Computed values

At the DFT-r2SCAN level, magnesium selenide (Cm) shows a low-frequency dielectric constant of 6.7.
According to DFT-r2SCAN, Zn3NF3 (Pm-3m) has a ρ of 5.783 g/cm3, an average nearest-neighbour interatomic distance of 2.125 Å, a length of lattice vector a of 4.249 Å and an average Zn-site bond length (6 nearest neighbors) of 2.125 Å.
According to DFT-r2SCAN, BaCdIn3 (I-4m2) (ε_[100] = -2%, uniaxial) has a c of 12.45 Å, a ρ of 6.778 g/cm3, an average nearest-neighbour interatomic distance of 3.059 Å, a shortest Ba–neighbor distance in the first coordination shell of 3.705 Å, a longest center-to-vertex distance in the Ba coordination polyhedron of 3.974 Å and a mean lateral strain ε_lat of 0.464 %.
At the optB86b-vdW level, Sn4PbGeSi2 (Cm) (remark: doubtful: it includes the strain energy of another functional's geometry) shows a formation energy per atom of 0.19 eV per atom.
According to TM, Sc3Pt2Zn (P4/mmm) (remark: doubtful) has a density of states within about 0.2 eV of the Fermi energy of 0.526 states/eV per atom.
According to DFT-HSE06, PbSiP2 (I-42d) has a wavenumber of the lowest-lying optical phonon at the Brillouin zone centre (negative if imaginary) of 46.86 cm^-1.
According to BEEF-vdW, RuAsP (Pmn21) ((001)-plane biaxial strain: +1%) has a cell volume per atom of 16.3 Å³/atom.
According to PET-OMat-S (machine-learned potential), TaMoAuPt (Pmmm) has a formation energy per atom of -0.20 eV per atom.
According to DFT-HSE06, CoNiAl2 (Cm) (cell parameters taken from PtNiAl2) has a density of states within about 0.2 eV of the Fermi energy of 0.278 states/eV per atom, a near-EF spin polarization of -32.88 % and a largest single-site spin moment (m_max) of 1.767 μ_B.
At the HSEsol level, 3R-NbS2 (R3m) (-1% biaxial strain in the (0001) plane) shows a density of states within about 0.2 eV of the Fermi energy of 0.702 states/eV per atom and a Fermi-surface average of vF of 2.940 10⁵ m/s.
According to B1WC, SiSSe (Ima2) (+2% biaxial strain in the (010) plane, other dimensions held) has a theoretical band-gap energy of 3.63 eV.
According to DFT-r2SCAN, aluminum phosphide (P42/mnm) ((100)-plane biaxial strain: +1.5%, cell clamped out of plane) has a ΔE vs. the undeformed cell of 5.898 meV atom⁻¹ and an average in-plane stress (tensile positive) of 2.878 GPa.
According to PBEsol+DMFT, CuAl2-type iron digermanide (under 3 GPa pressure) has a largest screened d-shell local moment in the paramagnetic phase of 0.849 μ_B, a largest equal-time local magnetic moment of any d shell of 1.854 μ_B and an effective mass enhancement of 2.428.
According to CHGNet 0.3.0+D3(BJ) (machine-learned potential), c-boron nitride (sheared by +1.5% between the [110] and [001] axes) has a ΔE vs. the undeformed cell of 0.973 meV atom⁻¹ and a shear stress of 3.637 GPa.
According to DFT-HSE06, L10 manganese aluminum (ε_[100] = +0.5%, uniaxial) (remark: doubtful) has a ΔE vs. the undeformed cell of 0.217 meV atom⁻¹ and a σ (uniaxial, tension positive) of 0.897 GPa.
According to r²SCAN+SOC, FeBe3 (P4/mmm) (remark: not the ground state) has a net spin moment of 0.00 μB/atom.
At the DFT-r2SCAN level, CaLiIn5 (P4/mmm) (cell parameters taken from CaZnIn5) shows a density of states within about 0.2 eV of the Fermi energy of 0.447 states/eV per atom.
At the DFT-HSE06 level, Cs2H2FCl3 (Fmm2) (ε_[100] = -1.2%, uniaxial) shows a theoretical lowest direct bandgap of 6.187 eV.
According to SCAN, ZnO (P63/m) (remark: doubtful: it includes the strain energy of another functional's geometry) has a formation energy per atom of -1.55 eV per atom. As measured, ZnO (hexagonal, P63mc) has a formation enthalpy of -350.5 kJ/mol (298 K).
At the DFT-PBEsol level, LaRh2Zn3 (P6/mmm) shows a cell volume per atom of 17.0 Å³/atom.
At the DFT-HSE06 level, Ti3VC2Sn2 (P3m1) shows a density of states within about 0.2 eV of the Fermi energy of 0.405 states/eV per atom.
According to DFT-PBEsol, CaWS4 (I41/a) has an orientationally averaged effective hole mass (harmonic average) of 1.153 mₑ, a VRH shear modulus G of 13.23 GPa, a Hill-averaged Young's modulus of 35.92 GPa, a single-crystal elastic constant C11 of 70.19 GPa and a single-crystal elastic constant C12 of 33.82 GPa.
At the DFT-HSE06 level, Mn6AlGaN2 (Fm-3m) shows a theoretical band-gap energy of 0.00 eV.
According to evGW0@PBEsol, Rb2Li2ZnCdSe4 (C222) has a theoretical band-gap energy of 3.04 eV.
According to mBEEF, Ba2CuAuO4 (P4/mmm) has a theoretical band-gap energy of 0.00 eV.
According to DFT (LDA), Ca4Zn3HgAs4 (P1) (remark: doubtful: it includes the strain energy of another functional's geometry) has a formation energy per atom of -0.78 eV per atom.
According to r²SCAN-L, Hf3ZrN4 (Pmmm) has a cell volume per atom of 11.7 Å³/atom.
At the DFT-PBEsol level, RhTaO4 (I41md) shows a cell volume per atom of 11.1 Å³/atom.
At the PBEsol+DMFT level, Ti3Se2 (I4/mmm) shows a largest screened d-shell local moment in the paramagnetic phase of 0.153 μ_B, a largest equal-time local magnetic moment of any d shell of 1.642 μ_B and an effective mass enhancement of 1.223.
According to PET-OMat-S+D3(BJ) (machine-learned potential), Cd2ZnSeTe2 (I-4m2) (sheared by +3.6% between the [001] and [100] axes) has a wavenumber of the lowest-lying optical phonon at the Brillouin zone centre (negative if imaginary) of 36.34 cm^-1.
According to DFT-HSE06, MgZn3O4 (P3m1) (+2.25% uniaxial deformation along [0001], cell otherwise fixed) has a theoretical lowest direct bandgap of 2.828 eV. In experiments on MgZn3O4 (alloy, P63mc), the band gap is 3.83 eV (film, optical absorption).
According to DFT-PBEsol, Nb8AsP7 (Cmm2) has a formation energy per atom of -1.06 eV per atom.